Simulation summary

| crystal | space group | case | functional | remark | result | lab value |
|---|---|---|---|---|---|---|
| Zn₂Ni₆C(1 1 1) | Fm-3m | 16.6 Å thick | r2SCAN meta-GGA | - | mean distance to the nearest neighbour 2.005 Å; distance between the film's outermost nuclei 14.85 Å; shortest distance between two atoms 1.831 Å | - |
| GaIn₇Se₈ | Cm | freestanding sheet, 2L | r2SCAN+D3(BJ) | - | mean electron mass 0.17 electron masses | - |
| perovskite CrScO₃(0 0 1) | - | 7.5 Å thick | GGA-PBEsol | not the ground state | electron affinity 3.93 eV | - |
| Ba4AgZn3 | Pmm2 | neutral Ag vacancy, 32-atom cell | HISS | - | density of states within about 0.4 eV of the Fermi level 0.834 states/eV per atom | - |
| SrPt2GaGe | P4/nmm | (100) surface, 8.6 Å film | PET-OMat-S (machine-learned potential) | - | surface energy 0.72 J/m² | - |
| Mo₂S₂SeTe | Pm | freestanding sheet, 1-layer | r2SCAN meta-GGA | doubtful | ionization potential 5.25 eV | - |
| TiIn₃Sc₃Se₈ | R-3m | Cd_In, site fraction 1/6 | vdW-DF-C09 | doubtful: a missing or small moment may come from starting with too little spin, or none | net spin moment of the cell 0.000 μB; largest spin moment on one atom 0.000 μB | - |
| Zn₃La₂Mg₃ | R3m | Al_Zn (site 1 of 3), site fraction 1/12 | r2SCAN meta-GGA | - | lattice constant a 5.073 Å; lattice constant c 24.84 Å; mean distance from the doped site to its 8 nearest neighbours 3.069 Å; change in volume per atom 0.309 % | - |
| SnMg₃Se₄(1 0 0) | I-42m | 15.4 Å thick | GGA-PBEsol | - | ionization potential 5.31 eV | - |
| WSSe | Pnma | freestanding sheet, 2L | rev-vdW-DF2 | - | calculated band gap 1.33 eV | WSSe (P3m1): optical gap = 1.84 eV (film, 1 layer, photoluminescence band centre) |
| SnCu₂Au₂ | I4mm | Pt_Au (10-fold site), site fraction 1/10 | DFT-LDA | - | density of states within about 0.4 eV of the Fermi level 0.325 states/eV per atom | - |
| In2Al3P2As3 | C2 | (100) surface, 13.6 Å film | TM | doubtful: it includes the strain energy of another functional's geometry | surface energy 1.07 J/m² | - |
| GaCo₅Mn₆ | Cmmm | - | GGA-PBEsol | - | volume 11.5 Å³ per atom | - |
| AlGa₅Sb₆ | Pm | Ga_Sb⁰ (site 2 of 6), relative to the pure elements, supercell of 24 atoms | HSE06 hybrid DFT | doubtful: it includes the strain energy of another functional's geometry | defect formation energy 1.79 eV | - |
| Cu₂MgSiTe₃S | Pc | - | HSE06 hybrid DFT | - | energy of formation -0.49 eV per atom | - |
| Cs2AgNbSe4 | Fddd | Sn substituting for Nb, 1 in 4 | r2SCAN meta-GGA | - | substitution energy 3.10 eV | - |